GaSb2PAs2 in I-4m2 by PET-MAD-S 1.6 (machine-learned potential) -> atomic volume 28 Å^3/atom
hexagonal close-packed La, biaxial ε∥ = +3%, (0001) plane by PET-OMat-S (machine-learned potential) -> atomic volume 39 Å^3/atom; vs expt.: unstrained La (Fm-3m): volume 37.30 Å³/atom (diffraction)
TiNb4Ru5 in P4/mmm by PBEsol -> atomic volume 15 Å^3/atom
Al3V3As8 in R3, #146 by PET-OMat-S (machine-learned potential) -> atomic volume 25 Å^3/atom
cubic PbTiO3, Pm-3m starting model by SCAN -> atomic volume 12 Å^3/atom; vs expt.: PbTiO3 (P4mm): volume 12.63 Å³/atom (diffraction)
W2Mo2Se7Te in P3m1, #156 by PET-MAD-S 1.6+D3(BJ) (machine-learned potential) -> atomic volume 21 Å^3/atom
SiO2 in Cc, #9, pressurized to 4 GPa by PBEsol -> atomic volume 13 Å^3/atom; vs expt.: SiO2 (Cc) at ambient pressure: volume 14.74 Å³/atom (diffraction)
CsSnClI2 in P4/mmm, #123 by MACE-MPA-0 (machine-learned potential) -> atomic volume 45 Å^3/atom